Ge2HfO4 [P42/mbc] was studied in GGA-PBEsol, where its formation enthalpy equals -2.1 eV/atom.
SbAsOS2 [Cmc21] was studied in BEEF-vdW (remark: doubtful: it relaxed to a cell whose proportions differ from the given one's by over 8%), where its formation enthalpy equals -0.5 eV/atom.
Cs2MgPbSeS3 [#8] was studied in r²SCAN, where its formation enthalpy equals -1.1 eV/atom.
BaZn2AlGe [#44] was studied in mBEEF, where its formation enthalpy equals -0.4 eV/atom.
Within GGA-PBEsol, Mg2RhAl3 [P63/mmc] is found to have a formation enthalpy of -0.4 eV/atom.
Hf3AuAl3Si2 [#189] was studied in TPSS, where its formation enthalpy equals -0.5 eV/atom.
Within r²SCAN+D3(BJ)-ATM, AlVO4 [P2/c] (remark: doubtful: it includes the strain energy of another functional's geometry) is found to have a formation enthalpy of -2.8 eV/atom.
Mn3Co4Zn [#166] was studied in GAM (remark: doubtful: it includes the strain energy of another functional's geometry), where its formation enthalpy equals 0.0 eV/atom.
MgZn3Se4 [#215] was studied in LDA, where its formation enthalpy equals -0.8 eV/atom.
Within optPBE-vdW, HfAuAl [#194] is found to have a formation enthalpy of -0.5 eV/atom.
Within r²SCAN+SOC, Mg2Pb3S4Se [#160] is found to have a formation enthalpy of -0.8 eV/atom.
Within HSE, KY2NbO6 [#12] (remark: doubtful: it includes the strain energy of another functional's geometry) is found to have a formation enthalpy of -3.2 eV/atom.
Within PET-OMat-S (machine-learned potential), PtIn4 [#221] is found to have a formation enthalpy of -0.1 eV/atom.
Within GGA-PBEsol, Ba6SeTe3S2 [#5] is found to have a formation enthalpy of -1.9 eV/atom.
Within MACE-MPA-0 (machine-learned potential), half-Heusler TiIrAs is found to have a formation enthalpy of -0.7 eV/atom.
CaMgS2 [#166] was studied in HSE (remark: doubtful: it includes the strain energy of another functional's geometry), where its formation enthalpy equals -1.9 eV/atom.
Na2AgAuTe2 [#187] was studied in r²SCAN, where its formation enthalpy equals -0.6 eV/atom.
Within PET-OMAD-S (machine-learned potential), BePbSSe [#160] is found to have a formation enthalpy of -0.5 eV/atom.
ZrNi5 [#65] was studied in HSE, where its formation enthalpy equals -0.2 eV/atom. As measured, ZrNi5 (F-43m) has a formation enthalpy of -209.9 kJ/mol (powder, calorimetry).
Mo2AlC [#166] was studied in LDA, where its formation enthalpy equals -0.1 eV/atom.
Within LDA, Cu2FeSiS4 [#121] (remark: not the ground state; doubtful: it includes the strain energy of another functional's geometry) is found to have a formation enthalpy of -0.5 eV/atom.
GaAlPSb [#26] was studied in PET-MAD-S 1.6 (machine-learned potential), where its formation enthalpy equals -0.4 eV/atom.
Rb3KH4 [#221] was studied in MS1, where its formation enthalpy equals -0.3 eV/atom.
In4AsSb3 [#115] was studied in TM, where its formation enthalpy equals 0.0 eV/atom.
Rb2MnCl5Br [#107] was studied in r²SCAN+rVV10, where its formation enthalpy equals -1.8 eV/atom.
La2TiNbGe2 [#115] was studied in HSE, where its formation enthalpy equals -0.7 eV/atom.
Within GGA-PBEsol, BaSr3Pd [Pm-3m] is found to have a formation enthalpy of -0.2 eV/atom.
LiSnAs [R-3m] was studied in LDA, where its formation enthalpy equals -0.4 eV/atom.
Within r²SCAN, Li2PdCu9 [#164] is found to have a formation enthalpy of 0.0 eV/atom.
Within PET-OMAD-S (machine-learned potential), ZrIn2Ga [#139] is found to have a formation enthalpy of -0.4 eV/atom.
Within HSE, In3AlSe6 [R3] is found to have a formation enthalpy of -0.7 eV/atom.
Sn2CSi [#187] was studied in HSE, where its formation enthalpy equals 0.7 eV/atom.